First-principles data

crystal; symmetry; system; functional; remark; result; experimental value
C5SnN8; I-4, tetragonal; under 9 GPa pressure; DFT-PBEsol; -; theoretical minimum direct band gap 1.321 eV; -
HgSTe4; Pmmn, orthorhombic; -; DFT-PBEsol; doubtful; formation energy 0.13 eV atom⁻¹; -
rock-salt TiC; Fm-3m, cubic; under 8 GPa pressure; GFN1-xTB (tight binding); without LO-TO splitting; maximum zone-center phonon frequency (no LO-TO splitting) 412 1/cm; -
BiSbS3; R3m, rhombohedral; uniaxial strain ∥ [1-100]: +3%; MACE-MPA-0+D3(BJ) (machine-learned potential); -; "strain energy 3.380 meV atom⁻¹; σ_uniaxial (tensile > 0) 1.469 GPa"; -
Ga4Se3S; P3m1, trigonal; -; DFT (LDA); -; harmonic mean of the directional hole effective masses 0.265 m0; -
LaAu; Cmcm; +1% biaxial strain in the (001) plane; DFT-PBEsol; -; "density of electronic states g(E) within roughly 0.2 eV on either side of the Fermi level 0.741 states/eV per atom; average Fermi velocity 4.367 10⁵ m/s; strain energy 1.222 meV atom⁻¹; avg. in-plane stress (+ = tension) 0.715 GPa"; -
MoOs2Al; Fm-3m, cubic; -; MACE-MPA-0 (machine-learned potential); -; "Hill shear modulus 89.50 GPa; E_VRH 248.1 GPa; elastic constant C11 437.1 GPa; elastic constant C12 326.8 GPa; elastic constant C44 123.8 GPa; ν (Hill average) 0.386"; -
Ni3Pd; C2/m, monoclinic; -; WC; -; magnetization M 0.58 Bohr magnetons per atom; Ni0.75Pd0.25 (alloy, Fm-3m): saturation moment per atom = 0.59 μB
In3Al; P4/mmm, tetragonal; -; WC; -; volume 23.8 Å³/atom; -
TaNbRu6; P4/mmm, tetragonal; -; DFT-PBEsol; -; lowest optical-branch frequency at the BZ center (negative for an imaginary mode) 112.2 1/cm; -
RuNiCu; I4mm, tetragonal; uniaxial strain ∥ [100]: +1.5%; RPBE; -; "density of electronic states g(E) within roughly 0.2 eV on either side of the Fermi level 1.308 states/eV per atom; average Fermi velocity 2.702 10⁵ m/s"; -
cotunnite-type SrH2; -; -1.2% (001) biaxial strain; WC; -; "harmonic mean of the directional hole effective masses 2.286 m0; strain energy 1.021 meV atom⁻¹; avg. in-plane stress (+ = tension) -0.972 GPa"; -
SnHf3O8; P3m1, trigonal; -1% (10-10) biaxial strain; HSE06@PBE; -; theoretical minimum direct band gap 5.561 eV; -
thortveitite-type In2Si2O7; -; -; rev-vdW-DF2; -; electron band mass 0.35 m0; -
Hf2Zr2C3N; R3m; -; DFT-PBE; -; volume 12.6 Å³/atom; -
HfNb3N4; P-6m2; -2.25% biaxial strain in the (10-10) plane, other dimensions held; PET-OMAD-S (machine-learned potential); -; "strain energy 23.31 meV atom⁻¹; avg. in-plane stress (+ = tension) -16.43 GPa"; -
cubic LuH2; -; +0.75% (110) biaxial strain; r2SCAN+D3(BJ); -; volume 10.4 Å³/atom; unstrained LuH2 (Fm-3m): volume = 10.62 Å³/atom (diffraction)
CdZnSSe; P3m1, trigonal; -; DFT-r2SCAN; -; lowest optical-branch frequency at the BZ center (negative for an imaginary mode) 48.02 1/cm; -
Y2Sc3Ga2N7; Imm2; -; DFT-PBE; doubtful; electron band mass 0.29 m0; -
CdSn5S6; Pm; -; DFT (LDA); -; electron band mass 0.36 m0; -
ZrTi3Nb2N6; P4/mmm, tetragonal; uniaxial strain ∥ [100]: +4.5%; DFT-PBEsol; -; volume 10.4 Å³/atom; -
wurtzite BeTe; P6_3mc, hexagonal; -1.2% (0001) biaxial strain; GFN1-xTB (tight binding); -; volume 21.0 Å³/atom; -
ScInAlGaN4; Imma, orthorhombic; +0.8% (010) biaxial strain; DFT-r2SCAN; -; theoretical band gap Eg 2.44 eV; -
ZrWO5; Pm, monoclinic; -1% (001) biaxial strain; PET-MAD-S 1.6 (machine-learned potential); -; volume 13.4 Å³/atom; -